crystal & symmetry & case & theory & remark & result & observed \\
\hline
monoclinic Sc$_{2}$SiGeO$_{7}$ & Cm & - & DFT-PBEsol & - & conduction-band effective mass 2.21 m_e & - \\
orthorhombic Cd$_{2}$Hg$_{2}$STe$_{3}$ & Pmm2 & - & DFT (LDA) & - & computed band gap 0.0 eV & - \\
cubic Zr-Pt-Sn compound ZrPtSn & F-43m & - & DFT-r2SCAN & - & lattice parameter a 6.380 Å; density 10.36 g/cm³; average nearest-neighbor distance 2.763 Å; shortest bond length from Zr to its first coordination sphere 2.763 Å; maximum first-shell Zr–neighbour separation r$_{max}$ 2.763 Å & - \\
Mn2NiPt9 & P-3m1 & - & r2SCAN+SOC & - & computed band gap 0.0 eV & - \\
tetragonal yttrium nickel indium silicide (YNiInSi$_{2}$) & I-4m2 & - & MACE-MPA-0 (machine-learned potential) & without LO-TO splitting & maximum zone-center phonon frequency (no LO-TO splitting) 441 cm^-1 & - \\
tetragonal potassium calcium arsenide (KCaAs) & P4/nmm & - & r2SCAN+D3(BJ) & doubtful: it includes the strain energy of another functional's geometry & formation enthalpy -1.0 eV atom⁻¹ & - \\
rhombohedral cesium osmium fluoride (CsOsF$_{6}$) & R-3 & -3% uniaxial deformation along [1-100] & DFT-r2SCAN & doubtful: two programs disagree under PBEsol & volume per atom 18 Å³/atom & - \\
ZrRuAl2 & F-43m & - & SCAN+rVV10 & - & conduction-band effective mass 0.28 m_e & - \\
tetragonal CuPS$_{3}$ & P4$_{2}$/mnm & +3.6% uniaxial deformation along [001] & DFT-HSE06 & - & computed minimum vertical band gap 2.379 eV & unstrained CuPS3 (P42/mnm): band gap = 2.2 eV (298 K, UV-vis diffuse reflectance) \\
Ca2AuSb & Fm-3m & - & DFT (LDA) & - & volume per atom 24 Å³/atom & - \\
Rb5AgSOTe & P4mm & - & SevenNet-l3i5 (machine-learned potential) & - & stiffness matrix element C44 0.60 GPa; ν$_{VRH}$ 0.411 & - \\
Mg2Si3GeO10 & P-1 & - & DFT-r2SCAN & - & lowest q = 0 optical phonon frequency ν$_{opt}$ (minus sign if imaginary) 161.9 cm^-1; mean clamped-ion dielectric constant 2.961; n$_{∞}$ (orientational average) 1.721 & - \\